1. LiCu3I4 (P-43m): r2SCAN+rVV10 volume 27 Å³ per atom
2. FeVO3F (Cc): r2SCAN+U volume 11 Å³ per atom
3. RbNbO3 (R3m): r2SCAN+U volume 14 Å³ per atom; vs expt.: RbNbO3 (P-1): volume = 17.24 Å³/atom (diffraction)
4. ordered TiSe0.6S1.4 (Cm): r2SCAN+rVV10 volume 20 Å³ per atom
5. ScRh2Si2 (I4/mmm): r2SCAN volume 15 Å³ per atom
6. Li2Ir3B2 (Pbam): PBE volume 11 Å³ per atom
7. Fe2OCl4 (Amm2): r2SCAN+U volume 28 Å³ per atom
8. Ni2SnP (Pnma): r2SCAN volume 14 Å³ per atom
9. Mg2NiRu3Sn2 (R3m): r2SCAN volume 15 Å³ per atom
10. BiCuSe2 (P3m1): r2SCAN+rVV10 volume 24 Å³ per atom
11. LuF3 (R-3): PBE volume 21 Å³ per atom
12. Sc3Ti (P63/mmc): PBE volume 23 Å³ per atom
13. RhIn (P6/mmm): r2SCAN volume 20 Å³ per atom; vs expt.: RhIn (Pm-3m): volume = 16.32 Å³/atom (diffraction)
14. ullmannite-type PdSbS: PBE volume 21 Å³ per atom
15. Ba2ThTiO6 (Fm-3m): r2SCANh volume 15 Å³ per atom
16. Sr3UO6 (P2_1/c): PBE volume 16 Å³ per atom; vs expt.: volume = 16.09 Å³/atom (diffraction)
17. CsBiSe2 (R-3m): r2SCAN+rVV10 volume 34 Å³ per atom
18. Th3Ni2PdIn3 (P-62m), spin polarisation off: r2SCAN volume 22 Å³ per atom
19. AgAsSe2 (R-3m): r2SCAN volume 21 Å³ per atom; vs expt.: volume = 22.54 Å³/atom (diffraction)
20. Cs2NaPd3Tl4 (R3m): r2SCAN volume 32 Å³ per atom
21. LiGaS2 (P-4m2): vdW-DF3-opt2 volume 20 Å³ per atom; vs expt.: LiGaS2 (Pna21): volume = 19.90 Å³/atom (diffraction)
22. TlBCl4 (P-1): r2SCAN+rVV10 volume 27 Å³ per atom
23. Sr3FeSbO7 (I4mm): r2SCAN+U volume 14 Å³ per atom
24. Cs2CdBr4 (P21/m): PBE volume 45 Å³ per atom; vs expt.: Cs2CdBr4 (Pnma): volume = 40.60 Å³/atom (diffraction)
25. BiUSe (P4/nmm): r2SCAN volume 28 Å³ per atom
26. Sc5Co2Ge (I4/mcm): r2SCAN volume 19 Å³ per atom
27. KPt3BiS2 (R-3m): r2SCAN+rVV10 volume 24 Å³ per atom
28. ScUO3 (Imma): r2SCAN volume 13 Å³ per atom
29. NiMn2TiO6 (R3): r2SCAN+U volume 10 Å³ per atom
30. MnCrO4 (I4_1/a): r2SCANh volume 9 Å³ per atom; vs expt.: MnCrO4 (Cmcm): volume = 12.84 Å³/atom (298 K, diffraction)
31. GaCr4Se8 (F-43m): r2SCAN volume 22 Å³ per atom
32. Fe3Cr3S8 (R-3m): r2SCAN volume 18 Å³ per atom